Q: What does rev-vdW-DF2 give for SnGeSb8Te14 [P2/m]?
A: The a-axis lattice constant is 7.517 Å, the b lattice parameter is 4.327 Å, the length of lattice vector c is 23.62 Å, the crystal density is 6.381 g/cm³, the mean nearest-neighbor separation is 3.046 Å and the interaxial angle β in the conventional cell is 90.37 °.

Q: What does SCAN give for A7 elemental antimony (+2.4% axial strain in the [0001] direction) (remark: doubtful: the k-mesh, or the interpolation on it, may be too coarse)?
A: The density of states N(E) averaged over approximately E_F ± 0.2 eV is 0.081 states/eV per atom.

Task: estimate the GFN1-xTB (tight binding) result for Sn2Si3Ge5 [I-4m2] (-1.6% axial strain in the [110] direction).
Answer: average volume per atom 24.7 Å3/atom

Q: What does PET-OMat-S (machine-learned potential) give for Pt2Ni2GeSi3 [Pm]?
A: The lowest zone-center optical phonon frequency (negative if imaginary) is 74.31 cm^-1.

Q: What does PET-OMAD-S (machine-learned potential) give for LiPdO6Cl [P312]?
A: The incompressibility is 76 GPa.

Q: What does PBE give for SiGe [Pmma] (biaxially strained by +1% in the (001) plane, cell otherwise fixed) (remark: without LO-TO splitting)?
A: The top zone-centre optical mode is 456 cm^-1.
Experiment gives Si0.5Ge0.5 (diamond-type random alloy, Fd-3m) a highest zone-centre phonon of 490 cm⁻¹ (film, 300 K, Raman scattering).

Q: What does PBE+U give for Sr2MnAs2O9 [C2/c]?
A: The formation enthalpy is -2.33 eV atom⁻¹.

Task: estimate the optB88-vdW result for δ-WN [P-6m2].
Answer: density of states at the Fermi energy 0.518 states/eV per atom and mean Fermi speed 6.951 10⁵ m/s

Q: What does PBEsol give for W2MoSi6 [C2/m] ((010)-plane biaxial strain: -0.5%)?
A: The average volume per atom is 13.2 Å3/atom.

Task: estimate the r2SCAN result for Ti3Mo3Al2C4 [P-3m1].
Answer: average volume per atom 12.3 Å3/atom

Q: What does LDA give for HfTi3AlN3 [P-3m1] (+0.5% axial strain in the [0001] direction)?
A: The ⟨ε_⊥⟩ is -0.105 %.

Q: What does r2SCAN give for ThTiB4 [Cmmm]?
A: The average volume per atom is 11.4 Å3/atom.

Q: What does LAK give for PtCoSi4 [R-3m] (at p = 16 GPa)?
A: The density of states N(E) averaged over approximately E_F ± 0.4 eV is 0.180 states/eV per atom.

Task: estimate the PBEsol result for ScTaO4 [Cmc21] (remark: doubtful).
Answer: hole eff. mass (directional harmonic avg.) 1.420 m₀

Task: estimate the PBE result for zinc-blende aluminium antimonide (under uniaxial strain of +1.6% in the [110] direction, other dimensions fixed).
Answer: E_strain 1.940 meV per atom and uniaxial stress σ (positive in tension) 1.440 GPa

Q: What does PBEsol give for manganese diboride (MnB2) [P6/mmm] (remark: not the ground state; without LO-TO splitting)?
A: The top zone-centre optical mode is 880 cm^-1.